{"compound": "Zr2NbBi", "space_group": "P4/mmm", "method": "DFT-PBEsol", "remark": "without LO-TO splitting", "highest Γ-point phonon frequency [cm⁻¹]": 207}
{"compound": "Sc4PdZnGa2", "space_group": "R-3m", "system": "(11-20) face, 11.7 Å film", "method": "DFT (LDA)", "work function φ [eV]": 3.48}
{"compound": "B2 W0.5Mo0.5", "space_group": "Pm-3m", "system": "neutral vacancy on the W sublattice, 32-atom cell", "method": "r2SCAN+SOC", "near-Fermi-level density of states (DOS, window half-width ≈ 0.4 eV) [states/eV per atom]": 0.515}
{"compound": "Sn6SiO8", "space_group": "I-4m2", "system": "Tl replacing Sn, 1 in 12", "method": "DFT-r2SCAN", "a [Å]": 7.392, "cell length c [Å]": 10.05, "mean distance between the dopant and its 2 nearest neighbours [Å]": 2.375, "ΔV/V (per-atom volumes) [%]": -1.174}
{"compound": "Ag2CdP2S6", "space_group": "C2/c", "system": "freestanding sheet, 1 layer", "method": "rVV10", "average electron effective mass [m₀]": 0.20}
{"compound": "Ru4CuAl5", "space_group": "P4/mmm", "system": "(101) face, 11.8 Å film", "method": "DFT-r2SCAN", "near-Fermi-level density of states (DOS, window half-width ≈ 0.2 eV) [states/eV per atom]": 0.582}
{"compound": "Fr3CuAg2Sb2", "space_group": "C2/m", "method": "N12", "enthalpy of formation [eV per atom]": -0.16}
{"compound": "Y2CI2", "space_group": "R-3m", "method": "PET-OMAD-S+D3(BJ) (machine-learned potential)", "enthalpy of formation [eV per atom]": -1.29}
{"compound": "MnFeAl", "space_group": "I4mm", "method": "PBEsol+DMFT", "largest local d moment surviving at long times in the paramagnet [μ_B]": 0.699, "largest instantaneous d-shell magnetic moment [μ_B]": 2.127, "quasiparticle mass enhancement 1/Z": 1.854}
{"compound": "RuInO4", "space_group": "P2/c", "system": "(001) face, 10.4 Å film", "method": "DFT-PBEsol", "remark": "not the ground state", "magnetic moment per atom [μB per atom]": 0.15}
{"compound": "MgLa2Zn4Si3", "space_group": "P-4m2", "system": "Ni replacing Zn (site 3 of 3), 6.25% Ni", "method": "DFT-r2SCAN", "near-Fermi-level density of states (DOS, window half-width ≈ 0.4 eV) [states/eV per atom]": 0.255}
{"compound": "TaW4N5", "space_group": "P-6m2", "system": "neutral Ta-on-W antisite defect (site 2 of 2), 40-atom cell", "method": "HISS", "near-Fermi-level density of states (DOS, window half-width ≈ 0.4 eV) [states/eV per atom]": 0.352}
{"compound": "Ti5WRu4", "space_group": "P4/mmm", "system": "neutral vacancy on the W sublattice, 40-atom cell, from the pure elements", "method": "DFT-r2SCAN", "defect formation enthalpy ΔH_f [eV]": 1.93}
{"compound": "ZrCuAl", "space_group": "P-6m2", "system": "neutral Cu-on-Al antisite, 36-atom cell", "method": "SOGGA", "near-Fermi-level density of states (DOS, window half-width ≈ 0.4 eV) [states/eV per atom]": 0.699}
{"compound": "chalcopyrite copper aluminum disulfide", "system": "Sn replacing Cu, 1 in 10", "method": "DFT-r2SCAN", "net spin magnetic moment per cell [μ_B]": 0.931, "largest atomic spin magnetic moment [μ_B]": 0.202}
{"compound": "BaAg6P2", "space_group": "P4/mmm", "method": "DFT-HSE06", "near-Fermi-level density of states (DOS, window half-width ≈ 0.4 eV) [states/eV per atom]": 0.173}
{"compound": "9R-barium ruthenate", "system": "S replacing O (site 2 of 2), 1 in 18", "method": "MS-B86bl", "near-Fermi-level density of states (DOS, window half-width ≈ 0.4 eV) [states/eV per atom]": 0.590}
{"compound": "Zr2AuZn", "space_group": "P4/mmm", "method": "DFT-r2SCAN", "mean atomic volume [Å³ per atom]": 19.0}
{"compound": "wurtzite boron phosphide", "space_group": "P63mc", "system": "As replacing B, 1 in 24", "method": "MACE-MPA-0 (machine-learned potential)", "ΔE_sub [eV]": 2.61}
{"compound": "majindeite (Mg2Mo3O8)", "system": "Mn replacing Mg (4-fold site), 1 in 4", "method": "DFT-PBEsol", "remark": "doubtful: the cells may differ in a second way, such as a distortion that only some of them made, so their differences needn't come from the stated change", "near-Fermi-level density of states (DOS, window half-width ≈ 0.4 eV) [states/eV per atom]": 0.067}
{"compound": "HfZrTi4N6", "space_group": "P3m1", "system": "neutral vacancy on the N sublattice (site 5 of 6), 48-atom cell", "method": "SOGGA", "near-Fermi-level density of states (DOS, window half-width ≈ 0.4 eV) [states/eV per atom]": 0.393}
{"compound": "AlB2-type scandium diboride", "system": "Ga replacing B, 1 in 16", "method": "DFT-r2SCAN", "a [Å]": 3.201, "cell length c [Å]": 3.564, "mean distance between the dopant and its 3 nearest neighbours [Å]": 2.008, "ΔV/V (per-atom volumes) [%]": 4.899}
{"compound": "M-yttrium tantalate", "space_group": "C2/c", "method": "DFT (LDA)", "computed largest spacing between adjacent energy levels near the Fermi level [eV]": 3.950, "computed highest occupied to lowest unoccupied eigenvalue gap [eV]": 3.950, "observed": "band gap 5.0 eV (transmittance)"}
{"compound": "LaFeIrSi2", "space_group": "I-4m2", "method": "DFT-r2SCAN", "near-Fermi-level density of states (DOS, window half-width ≈ 0.4 eV) [states/eV per atom]": 0.490}